DFT results

## tetragonal MgSnO2 (I4mm, tetragonal), biaxially strained by +1% in the (100) plane, cell otherwise fixed
DFT (LDA) results
strain energy: 1.163 meV atom⁻¹
average in-plane stress (tensile positive): 1.336 GPa

## hexagonal AuAg3 (P63/mmc, hexagonal)
LAK results
remark: doubtful: it includes the strain energy of another functional's geometry
formation energy per atom: -0.01 eV atom⁻¹

## tetragonal MgZnGe2As4 (I-4, tetragonal)
r2SCAN+SOC results
formation energy per atom: -0.29 eV atom⁻¹

## tetragonal Cu2STe (P-4m2, tetragonal), +2.4% biaxial strain parallel to (100)
MACE-MPA-0 (machine-learned potential) results
strain energy: 4.704 meV atom⁻¹
average in-plane stress (tensile positive): 1.387 GPa

## tetragonal Y4Rh4PbSi3 (I4mm, tetragonal)
PET-OMat-S (machine-learned potential) results
Voigt–Reuss–Hill shear modulus: 52.52 GPa
aggregate Young's modulus Y (VRH): 132.5 GPa
max. Γ phonon freq. (computed cell): 323.4 cm^-1
mixing enthalpy with respect to P4/nmm YRhSi and P4/nmm YRhPb: 44.94 meV atom⁻¹
νH: 0.261
longitudinal sound velocity vl (polycrystalline): 4.727 km s⁻¹

## zinc-blende CdS (F-43m), +6.75% shear strain between [001] and [110]
DFT (r2SCAN) results
calculated bandgap energy: 1.38 eV
lab value: unstrained CdS (sphalerite, F-43m): band gap 2.42 eV (298 K)

## tetragonal Nb4CuAl (I422, tetragonal)
SevenNet-0 (machine-learned potential) results
lowest Γ-point phonon frequency excluding acoustic modes (imaginary reported as negative): 66.32 cm^-1

## MgPd2Ga (P63/mmc)
MACE-MPA-0 (machine-learned potential) results
formation energy per atom: -0.65 eV atom⁻¹

## monoclinic Ta2HfSnSe8 (C2/m, monoclinic)
DFT (LDA) results
remark: doubtful: it includes the strain energy of another functional's geometry
formation energy per atom: -0.76 eV atom⁻¹

## monoclinic SrZnCdGeSi (C2, monoclinic)
DFT (LDA) results
density of states N(E) averaged over approximately EF ± 0.4 eV: 0.271 states/eV per atom

## Ca4As2BrI (R-3m)
DFT (LDA) results
hole effective mass (harmonic mean over directions): 0.517 m_0
Voigt–Reuss–Hill shear modulus: 24.57 GPa
aggregate Young's modulus Y (VRH): 61.02 GPa
second-order elastic constant C11: 78.19 GPa
second-order elastic constant C12: 23.01 GPa

## orthorhombic CsK3Cl4 (Cmmm, orthorhombic)
r2SCAN+D4 results
formation energy per atom: -2.25 eV atom⁻¹

## Al4Pb (I4/m)
PET-OMat-S (machine-learned potential) results
formation energy per atom: 0.23 eV atom⁻¹

## LaRu2Si2B (P4/mmm)
HISS results
average volume per atom: 15.3 Å^3/atom

## K2CdBr4 (C2/m)
DD-r2SCANH results
calculated bandgap energy: 5.60 eV

## WGa (Cmcm)
DFT (PBEsol) results
mass per unit volume: 14.05 g cm⁻³
nearest-neighbor distance averaged over all atoms: 2.573 Å
a: 2.686 Å
cell parameter along the b axis: 10.09 Å
lattice constant c: 4.420 Å
mean bond length between the Ga site and its 2 nearest neighbours: 2.560 Å

## monoclinic ZnMoO4 (P21/c, monoclinic), -1.5% biaxial strain parallel to (001)
DFT (r2SCAN) results
a: 5.920 Å
cell parameter along the b axis: 10.09 Å
lattice constant c: 11.88 Å
mass per unit volume: 2.422 g cm⁻³
nearest-neighbor distance averaged over all atoms: 1.785 Å
shortest bond length from Mo to its first coordination sphere: 1.759 Å
lab value: unstrained ZnMoO4 (P-1): density 4.34 g/cm³

## zincblende CdSe (F-43m, cubic), biaxially strained by +2% in the (110) plane, cell otherwise fixed
GLLB-SC results
calculated smallest direct gap: 1.206 eV
lab value: unstrained CdSe (zincblende, F-43m): band gap 1.7 eV (300 K)

## monoclinic InAlBP3 (Cm, monoclinic)
MS-B86bl results
calculated smallest direct gap: 1.048 eV

## monoclinic KAgAsCl6 (C2, monoclinic)
r2SCAN+SOC results
remark: doubtful: the average over energy may be far from the value at the Fermi level itself, and can even change the other way
density of states N(E) averaged over approximately EF ± 0.2 eV: 0.581 states/eV per atom

## tetragonal Nb5W3 (P4/mmm, tetragonal)
hybrid DFT (HSE06) results
average volume per atom: 16.9 Å^3/atom

## trigonal GaAl5PAs5 (P3m1, trigonal), +2.4% biaxial strain parallel to (0001)
PET-OMAD-S (machine-learned potential) results
strain energy: 12.29 meV atom⁻¹
average in-plane stress (tensile positive): 3.503 GPa

## cubic CoIn4 (Pm-3m, cubic)
hybrid DFT (HSE06) results
calculated bandgap energy: 0.00 eV

## orthorhombic Sr2CuO3 (Immm, orthorhombic), -1.2% biaxial strain parallel to (001)
HSE12 results
average volume per atom: 14.2 Å^3/atom
lab value: unstrained Sr2CuO3 (Immm): volume 14.54 Å³/atom (diffraction)